Calculated properties

crystal  space group  case  lab value  method  computed smallest valence-to-conduction band gap at the same k-point [eV]
Na2S  -  (111)-cut slab, t ≈ 11 Å, outermost Na atoms replaced with Li  -  PBE+D3(BJ)  2.790
paratellurite (TeO2)  -  -  smallest direct gap = 3.79 eV (alpha-TeO2 (paratellurite), powder, diffuse reflectance spectroscopy)  HSE06  4.200
InAlO3  P63/mmc  (10-10) surface, 11.3 Å film  -  HSE06@PBE  3.027
ordered Sn0.5Ge0.5Se  #26  two-dimensional crystal, thickness of 3 layers  -  PBE0@PBE  1.566
4H-SnS2  -  two-dimensional crystal, thickness of 3 layers  bulk SnS2 (CdI2 type, P-3m1): smallest direct gap = 2.88 eV (single crystal, forbidden direct transitions, optical absorption)  HSE06@PBE  2.372
alpha-GeSe  Pnma  sheet, 1 layer  GeSe (Pnma): smallest direct gap = 1.52 eV (nanostructure, 4 layers, diffuse reflectance)  PBE  1.138
O1-NiO2  #164  two-dimensional crystal, thickness of 2 layers  -  LDA  1.183
2H-WTe2  #194  two-dimensional crystal, 1-layer  -  HSE06@PBE  1.513
MoSeS  #12  two-dimensional crystal, 1-layer  -  HSE06@PBE  2.194
Sb2Se3  #62  -  smallest direct gap = 1.22 eV  HSE06@PBE  1.238
Sr2HfSiO6  Fm-3m  (110) surface, 5.5 Å film  -  r²SCAN+D3(BJ)  2.020
Al2O3  #160  (11-20) surface, 7.6 Å slab  bulk Al2O3 (α, R-3c): band gap = 8.8 eV (300 K)  HSE06@PBE  5.095
LiAuI4  #14  two-dimensional crystal, thickness of 2 layers  -  PBE+D3(BJ)  0.751
anhydrite (CaSO4)  -  (001) surface, 7.0 Å slab  -  r2SCAN  6.873
In2GaSe2S  #8  two-dimensional crystal, 1-layer  -  HSE06@PBE  2.378
Ga5AsSb4  I-4m2  (100) surface, 4.3 Å film  bulk GaAs0.2Sb0.8 (alloy, F-43m): band gap = 0.68 eV (polycrystal, 300 K, optical)  PBE  0.688